Simulation summary

When SrBa3Au4 (space group P3m1) is calculated with HISS, the mean atomic volume is 41 Å³/atom.
When Li2AlGaSSe3 (space group P1) is calculated with AM05 (remark: doubtful: it includes the strain energy of another functional's geometry), the enthalpy of formation is -1.0 eV atom⁻¹.
When tellurite (tellurium(IV) oxide) (biaxially strained by -4.5% in the (001) plane) is calculated with DFT-LDA, the computed electronic band gap is 2.1 eV. When unstrained TeO2 (Pbca) is measured, the optical gap is 3.7 eV (optical absorption).
When LaRuSi2 (space group Cmcm) is calculated with r2SCAN meta-GGA, the D(E) averaged from about 0.2 eV below to about 0.2 eV above E<sub>F</sub> is 0.403 states/eV per atom, the shear modulus (VRH average) is 70.68 GPa, the polycrystalline Young's modulus (Hill) is 176.4 GPa, the Poisson's ratio (Voigt–Reuss–Hill average) is 0.248, the polycrystalline longitudinal sound velocity is 5.737 km s⁻¹ and the S-wave velocity of the polycrystalline material is 3.323 km s⁻¹.
When tetragonal Pt<sub>2</sub>NiGa (space group P4/mmm, No. 123) is calculated with DFT (PBEsol), the mean atomic volume is 14 Å³/atom.
When monoclinic Sr<sub>2</sub>GeO<sub>2</sub>S<sub>2</sub> (space group C2/m, No. 12) (in the unit cell of Sr<sub>2</sub>SnO<sub>2</sub>S<sub>2</sub>) is calculated with r2SCAN meta-GGA, the Debye characteristic temperature from elastic data is 296.8 K.
When ZrCrPt6 (space group P4/mmm) (on the lattice of VCrPt6) is calculated with BEEF-vdW, the D(E) averaged from about 0.2 eV below to about 0.2 eV above E<sub>F</sub> is 0.901 states/eV per atom, the spin polarisation in the vicinity of the Fermi level is 54.33 % and the maximum local spin moment is 2.902 μB.
When monoclinic perfluoroethylene (space group P2<sub>1</sub>/c, No. 14) (2 GPa) is calculated with HSE06+D3, the computed electronic band gap is 6.7 eV.
When monoclinic SrPb<sub>5</sub>Te<sub>6</sub> (space group C2/m, No. 12) (under biaxial strain of +3% in the (001) plane, other dimensions fixed) is calculated with DFT (PBEsol), the computed minimum vertical band gap is 1.058 eV.
When rhombohedral Sc<sub>8</sub>ZrN<sub>6</sub> (space group R-3, No. 148) (1.5 GPa) is calculated with r2SCAN+SOC, the D(E) averaged from about 0.4 eV below to about 0.4 eV above E<sub>F</sub> is 0.355 states/eV per atom.
We ran evGW0@r2SCAN on monoclinic Sr<sub>3</sub>MoO<sub>6</sub> (space group C2/m, No. 12) and found that its computed electronic band gap is 4.2 eV.
When monoclinic CsRbI<sub>2</sub>O<sub>6</sub> (space group Pm, No. 6) is calculated with MACE-MPA-0+D3(BJ) (machine-learned potential), the frequency of the lowest Γ-point optical mode (negative values denote imaginary frequencies) is 36.07 cm^-1.
When rhombohedral Al<sub>8</sub>As<sub>3</sub>Sb<sub>5</sub> (space group R3m, No. 160) (R3m chemical order, 38% hetero-pairs) is calculated with DFT (PBEsol), the energy difference ΔE with respect to the R3m arrangement having 25% dissimilar-atom pairs is 0.899 meV/atom.
When C14H14N4O6 (space group P-1) (-1.5% uniaxial strain along [100]) is calculated with PET-MAD-S 1.6+D3(BJ) (machine-learned potential) (remark: without LO-TO splitting), the ω<sub>max</sub>(Γ) is 3462 cm^-1.
We ran DFT (PBEsol) on Pd12Ag3Sn (space group P4/mmm) and found that its enthalpy of formation is -0.1 eV atom⁻¹.
We ran r2SCAN+rVV10 on monoclinic benchrotrene (space group P2<sub>1</sub>/m, No. 11) (3 GPa) and found that its mean atomic volume is 9 Å³/atom. Experiment gives C9H6CrO3 (P21/m) at ambient pressure a volume of 11.10 Å³/atom (100 K, diffraction).
When MnNiZn6 (space group I4/mmm) is calculated with PET-OMat-S (machine-learned potential) (remark: doubtful), the enthalpy of formation is -0.1 eV atom⁻¹.
When monoclinic C<sub>3</sub>Br<sub>3</sub>N<sub>3</sub> (space group C2/c, No. 15) (in the unit cell of C<sub>3</sub>Cl<sub>3</sub>N<sub>3</sub>) is calculated with rVV10 (remark: doubtful), the hole effective mass (harmonic mean over directions) is 1.478 mₑ.
When MnP-type tungsten monophosphide is calculated with DFT (PBEsol), the Debye characteristic temperature from elastic data is 444.6 K. Experiment gives WP (Pnma) a Debye temperature of 472 K (single crystal, calorimetric, low-temperature specific heat).
When hexagonal CdZnSSe (space group P6<sub>3</sub>mc, No. 186) (biaxially strained by -1% in the (10-10) plane) is calculated with DFT (PBEsol), the mean atomic volume is 23 Å³/atom.
When tetragonal WNi<sub>8</sub> (space group I4/mmm, No. 139) is calculated with DFT (PBEsol), the computed electronic band gap is 0.0 eV.
We ran TM on monoclinic KInAs (space group C2/m, No. 12) (in the unit cell of RbInAs) and found that its effective mass of electrons is 0.17 mₑ.
When trigonal TiCo<sub>2</sub>IrSi<sub>5</sub> (space group P3m1, No. 156) (biaxially strained by -0.5% in the (0001) plane) is calculated with MS-PBEl, the mean atomic volume is 14 Å³/atom.
We ran DFT-LDA on tetragonal Co<sub>2</sub>PtAl<sub>3</sub> (space group P4/mmm, No. 123) and found that its computed electronic band gap is 0.0 eV.
When trigonal NbMn<sub>8</sub>Ni<sub>3</sub> (space group P3m1, No. 156) is calculated with r2SCAN meta-GGA (remark: doubtful), the bulk elastic modulus is 48 GPa.
We ran DFT (PBEsol) on trigonal LuScS<sub>2</sub> (space group P-3m1, No. 164) and found that its enthalpy of formation is -2.0 eV atom⁻¹.
When rhombohedral CAl<sub>4</sub>Cl<sub>6</sub>O (space group R3m, No. 160) is calculated with DFT-LDA, the computed minimum vertical band gap is 2.342 eV.
When orthorhombic GeSeTe (space group Immm, No. 71) (4.5 GPa) is calculated with optB86b-vdW, the computed electronic band gap is 0.0 eV.
When rhombohedral Mg<sub>4</sub>RhHg<sub>2</sub>Ag (space group R-3m, No. 166) is calculated with SevenNet-0 (machine-learned potential), the shear modulus (VRH average) is 11.56 GPa, the polycrystalline Young's modulus (Hill) is 32.82 GPa, the C<sub>11</sub> is 94.74 GPa, the C<sub>12</sub> is 58.13 GPa, the C<sub>13</sub> is 52.36 GPa and the C<sub>33</sub> is 99.77 GPa.
When TiCo7 (space group Fm-3m) is calculated with vdW-DF2, the D(E) averaged from about 0.2 eV below to about 0.2 eV above E<sub>F</sub> is 1.342 states/eV per atom, the spin polarisation in the vicinity of the Fermi level is -33.95 % and the maximum local spin moment is 1.255 μB.
We ran DFT (PBEsol) on L21 InMnAu<sub>2</sub> (in the unit cell of MgMnAu<sub>2</sub>) and found that its net magnetic moment μ is 0.9 μB/atom.
We ran HSE06 hybrid DFT on spinel ZnGa2O4 (space group Fd-3m) (+1.6% uniaxial strain along [001], other dimensions held) and found that its computed minimum vertical band gap is 4.413 eV, its strain energy E<sub>s</sub> is 1.896 meV/atom and its tension-positive uniaxial stress is 4.033 GPa.